ZrHf2Se6 in P-31m, atomically thin sheet, 2 layers | PBE+D3(BJ) | E_vac − E_VBM: 5.45 eV
zinc-blende GaN (110), 20.7 Å film | PBEsol | E_vac − E_VBM: 5.82 eV [experiment: GaN (P63mc): ionisation energy 7.5 eV (p-type; sum of electron affinity and band gap)]
Pb3C2Ge (11-20) in P3m1, 4.0 Å film | PBE | E_vac − E_VBM: 4.64 eV
Sn2GeSiO8 (010) in Cmm2, 9.6 Å film | PBEsol | E_vac − E_VBM: 7.16 eV
NbTaO5 (010) in P21/m, 7.7 Å film | r2SCAN | E_vac − E_VBM: 6.77 eV
zinc-blende AlAs (110) in F-43m, 8.1 Å film | vdW-DF-C09 | E_vac − E_VBM: 5.33 eV [experiment: AlAs (F-43m): ionisation energy 6 eV]
MgCdSe2 in P63mc, (10-10) surface, 7.5 Å film | PBE | E_vac − E_VBM: 5.80 eV
brookite TiO2 (010) in Pbca, 9.2 Å film | LDA | E_vac − E_VBM: 8.22 eV [experiment: TiO2 (anatase, I41/amd): ionisation energy 7.3 eV (valence band maximum relative to vacuum)]
MgO, thin (001)-oriented layer, about 8 Å thick | PBE | E_vac − E_VBM: 5.22 eV
GaInPSb (11-20) in P3m1, 6.3 Å film | PBE | E_vac − E_VBM: 4.88 eV
cubic GaSb (110), 10.8 Å film | PBE | E_vac − E_VBM: 4.34 eV [experiment: ionisation energy 4.91 eV ((110) face)]
SnGeO4 in P2/c, (001) surface, 10.1 Å film | r2SCAN | E_vac − E_VBM: 7.74 eV
AlGaIn2P4 (010) in Cm, 10.0 Å film | LDA | E_vac − E_VBM: 5.56 eV
AlInN2 (11-20) in P3m1, 8.3 Å film | PBEsol | E_vac − E_VBM: 5.36 eV
Ga4TeS3, atomically thin sheet | vdW-DF-cx (remark: doubtful) | E_vac − E_VBM: 5.60 eV
δ-GaSe in P63mc, sheet, 3 layers | PBE+D3(BJ) | E_vac − E_VBM: 5.32 eV [experiment: GaSe (P-6m2): ionisation energy 5.4 eV (ultraviolet photoemission in ultrahigh vacuum)]
Ta2O5 in Pmmn, (010) surface, 19.5 Å film | rev-vdW-DF2 | E_vac − E_VBM: 5.80 eV
Zn2HgTe3 (11-20) in P3m1, 8.8 Å film | LDA | E_vac − E_VBM: 5.31 eV
MgHg4S5 in I-4m2, (100) surface, 6.2 Å film | PBEsol | E_vac − E_VBM: 5.44 eV
stishovite (SiO2) in P42/mnm, (110)-oriented surface, 14.8 Å film | PBE+D3 | E_vac − E_VBM: 7.75 eV [experiment: SiO2 (amorphous): ionisation energy 9.4 eV]
wurtzite ZnS (11-20), 5.7 Å film | HSE06 | E_vac − E_VBM: 6.91 eV [experiment: ZnS (phase not stated): ionisation energy 7.5 eV (photothreshold)]
In2GaAs3 in I-4m2, (100) surface, 8.4 Å film | PW91 | E_vac − E_VBM: 4.89 eV
Mg2Cd2HgS5 in R3m, (11-20) surface, 8.2 Å film | PBEsol | E_vac − E_VBM: 6.01 eV
Al2SeS in R3m, atomically thin sheet, 3 layers | PBE+D3(BJ) (remark: doubtful) | E_vac − E_VBM: 5.56 eV